First-principles data

Calculations on NbVSe$_{4}$ (space group Pm, no. 6) with LDA yield a theoretical energy band gap of 0.00 eV.
With r2SCAN-L, we obtain for Na$_{2}$LaYSe$_{4}$ (space group P2/m, no. 10) (remark: doubtful) an electron effective mass m* of 0.59 m₀.
Calculations on C$_{10}$H$_{14}$O$_{4}$Pt (space group P$\bar{1}$, no. 2) (biaxially strained by -2.4% in the (001) plane, cell otherwise fixed) with rVV10 yield a total energy per atom referenced to zero strain of 1.396 meV per atom and an average in-plane stress (tensile positive) of -1.138 GPa.
Calculations on AlAu3O6 (space group C2/m) (+0.5% uniaxial strain along [010]) with HSE yield a mean transverse strain ε$_{trans}$ of -0.208 %.
With PET-MAD-S 1.6 (machine-learned potential), we obtain for Y5Zr3N8 (space group R-3m) (remark: without LO-TO splitting) a maximum zone-center phonon frequency (no LO-TO splitting) of 571 1/cm.
Calculations on Ra2Sr2SiGe (space group P-4m2) (on the lattice of Ba2Sr2SiGe) with GGA-PBEsol yield a K$_{0}$ of 27 GPa.
With HSE, we obtain for KCdCrBr$_{6}$ (space group P312, no. 149) (-1% biaxial strain parallel to (0001)) a net magnetization of 0.33 μB/atom.
With HSE, we obtain for n = 3 Ruddlesden–Popper Sr$_{4}$Ti$_{3}$O$_{10}$ (external pressure of 9 GPa) a theoretical energy band gap of 3.38 eV. Experiment gives Sr4Ti3O10 (I4/mmm) a band gap of 3.39 eV (film, 49.3 nm, in the basal plane, ellipsometry and reflectivity).
With SevenNet-0 (machine-learned potential), we obtain for TaCu$_{3}$Al$_{2}$ (space group P6$_{3}$/mmc, no. 194) an elastic tensor component C$_{11}$ of 149.6 GPa, an elastic tensor component C$_{12}$ of 183.7 GPa, an elastic tensor component C$_{13}$ of 107.4 GPa, an elastic tensor component C$_{33}$ of 168.1 GPa and an elastic tensor component C$_{44}$ of 0.46 GPa.
With WC, we obtain for Ag$_{2}$AuCu$_{5}$ (space group Imma, no. 74) a density of states within about 0.4 eV of the Fermi energy of 0.268 states/eV per atom.
Calculations on Pb2La2ZnW2O12 (space group R-3) with HSE03 yield a theoretical energy band gap of 3.84 eV.
With r²SCAN, we obtain for WRuNiSi$_{3}$ (space group R3m, no. 160) a ΔE$_{f}$ of -0.16 eV per atom.
Calculations on TiMo2Si2C5 (space group P3m1) with revTPSS (remark: doubtful: it includes the strain energy of another functional's geometry) yield a ΔE$_{f}$ of 0.10 eV per atom.
With OFR2, we obtain for C$_{20}$H$_{20}$F$_{6}$O$_{4}$PS$_{12}$ (space group P$\bar{1}$, no. 2) (external pressure of 1 GPa) a density of states within about 0.4 eV of the Fermi energy of 0.066 states/eV per atom.
Calculations on CaRuC (space group P4/nmm, no. 129) (external pressure of 4.5 GPa) with v2-sregTM yield a theoretical energy band gap of 0.00 eV.
Calculations on WV2MoSe8 (space group Cm) (-2.4% biaxial strain in the (100) plane) with rev-vdW-DF2 yield an atomic volume of 19.4 Å3/atom.